Simulation summary

As measured, BaGa2As2 (P21/c) has a volume of 25.62 Å³/atom (200 K, diffraction). PET-OMat-S (machine-learned potential) gives BaGa2As2 [R-3m] a volume per atom of 27.0 Å^3/atom.
SG4 predicts that Ba$_{2}$Ag$_{2}$Cd$_{2}$S$_{5}$ [No. 12] has a volume per atom of 23.2 Å^3/atom.
DFT-LDA predicts that Ni$_{2}$CuAl [No. 119] has a volume per atom of 10.9 Å^3/atom.
BLYP gives Li$_{2}$CuAs [No. 216] a volume per atom of 14.2 Å^3/atom.
HSE predicts that CdZn$_{2}$STe$_{2}$ [No. 21] has a volume per atom of 24.9 Å^3/atom.
As measured, Ti2O3 (R-3c) has a volume of 10.44 Å³/atom (diffraction). SCAN+rVV10 predicts that corundum-type Ti$_{2}$O$_{3}$ has a volume per atom of 10.3 Å^3/atom.
SevenNet-0 (machine-learned potential) predicts that LiCo$_{2}$IO$_{6}$ [No. 146] (remark: doubtful: it relaxed to a cell whose proportions differ from the given one's by over 8%) has a volume per atom of 11.0 Å^3/atom.
In experiments on SiO2 (P3221), the volume is 13.03 Å³/atom (diffraction). r²SCAN+D3(BJ) gives α-quartz SiO$_{2}$ [No. 154] a volume per atom of 12.4 Å^3/atom.
SCAN predicts that HfNbCu [P4/nmm] has a volume per atom of 16.9 Å^3/atom.
SevenNet-l3i5 (machine-learned potential) gives TiSiC$_{2}$ [No. 160] (biaxially strained by +1% in the (0001) plane) a volume per atom of 11.9 Å^3/atom.
r²SCAN gives SrBeAsH [No. 156] a volume per atom of 16.3 Å^3/atom.
HSEsol predicts that Ga$_{3}$AlNAs$_{3}$ [No. 8] has a volume per atom of 19.0 Å^3/atom.
In experiments on Pd (Fm-3m), the volume is 14.71 Å³/atom (diffraction). DFT-LDA gives Pd a volume per atom of 14.2 Å^3/atom.
GGA-PBEsol gives BaTiAs2O8 [P-3] a volume per atom of 14.3 Å^3/atom.
BLYP gives V$_{5}$Mo [No. 123] a volume per atom of 14.3 Å^3/atom.
r²SCAN gives BaCa3Ag2 [P4mm] a volume per atom of 33.6 Å^3/atom.
HSE gives Ag$_{2}$GeSSe$_{2}$ [No. 44] a volume per atom of 24.6 Å^3/atom.
HSE predicts that WHfTiO$_{6}$ [No. 1] has a volume per atom of 20.9 Å^3/atom.
PET-OMat-S (machine-learned potential) gives Ti$_{2}$Mo$_{2}$C$_{3}$ [No. 139] a volume per atom of 11.6 Å^3/atom.
r²SCAN+SOC gives BaLaPd$_{2}$P$_{2}$ [No. 164] a volume per atom of 22.8 Å^3/atom.
In the lab, Ge (Fd-3m) shows a volume of 22.63 Å³/atom (diffraction). DFT-LDA predicts that diamond-cubic Ge [Fd-3m] has a volume per atom of 21.9 Å^3/atom.
GGA-PBEsol gives CdIn2SiAsP3 [Cm] a volume per atom of 23.7 Å^3/atom.
HISS predicts that Y$_{2}$Ag$_{3}$ [No. 139] has a volume per atom of 22.8 Å^3/atom.
OFR2 predicts that TiIr4Al5 [P4/mmm] has a volume per atom of 13.9 Å^3/atom.